{"compound": "Al2ZrO5", "space_group": "Cmcm, #63", "system": "+3.38% shear, axes [100] and [001]", "method": "mBJ", "calculated smallest direct gap [eV]": 5.888}
{"compound": "TaNb5C2N4", "space_group": "C2/m", "system": "+0.8% biaxial strain in the (010) plane", "method": "DFT-r2SCAN", "calculated band gap [eV]": 0.0}
{"compound": "Ba2PbSnO6", "space_group": "P4/mmm, #123", "method": "MACE-MPA-0 (machine-learned potential)", "volume [Å³ per atom]": 16}
{"compound": "ordered InP0.25Sb0.75", "space_group": "P-4m2, #115", "method": "SevenNet-l3i5 (machine-learned potential)", "volume [Å³ per atom]": 34}
{"compound": "Li2SbPO6", "space_group": "R-3", "method": "vdW-DF-C09", "elastic Debye temperature [K]": 735.4}
{"compound": "GdYCo4B4", "space_group": "P4/mmm, #123", "method": "PBE+U", "volume [Å³ per atom]": 12}
{"compound": "zinc-blende scandium nitride", "space_group": "F-43m, #216", "method": "DFT-PBEsol", "volume [Å³ per atom]": 14, "experimental value": "ScN (Fm-3m): volume = 10.94 Å³/atom (diffraction)"}
{"compound": "YSc4N5", "space_group": "I4/m, #87", "method": "DFT-r2SCAN", "hole mass (harmonic mean over directions) [m_e]": 0.361, "shear modulus (Hill average) [GPa]": 154.3, "Young's modulus (Hill average) [GPa]": 368.1, "elastic constant C11 [GPa]": 400.8, "elastic constant C12 [GPa]": 98.36}
{"compound": "copper aluminum ditelluride (CuAlTe2)", "space_group": "P3m1, #156", "method": "BLYP", "volume [Å³ per atom]": 31}
{"compound": "CaV2O5", "space_group": "Pmmn, #59", "method": "DFT-r2SCAN", "net magnetic moment [μB per atom]": 0.0}
{"compound": "Sr3HfSnO7", "space_group": "I4mm, #107", "system": "+2.25% equibiaxial strain in (001)", "method": "revPBE", "hole mass (harmonic mean over directions) [m_e]": 1.401}
{"compound": "NaLiTaNbO6", "space_group": "R3, #146", "method": "DFT-PBEsol", "mean electron effective mass [electron masses]": 1.15}